{"compound": "Hf2ZrSiO8", "space_group": "Pmm2", "method": "SevenNet-0 (machine-learned potential)", "volume [Å³/atom]": 11}
{"compound": "MnVZr", "space_group": "No. 74", "system": "+1.5% uniaxial strain along [010]", "method": "MACE-MPA-0 (machine-learned potential)", "remark": "doubtful: it relaxed to a cell whose proportions differ from the given one's by over 8%", "volume [Å³/atom]": 15}
{"compound": "Ga4Ti5", "space_group": "No. 193", "system": "+3% uniaxial strain along [0001]", "experiment": "unstrained Ga4Ti5 (P63/mcm): volume 16.21 Å³/atom (diffraction)", "method": "GGA-PBEsol", "volume [Å³/atom]": 16}
{"compound": "GeSi2", "space_group": "No. 164", "method": "GFN1-xTB (tight binding)", "volume [Å³/atom]": 23}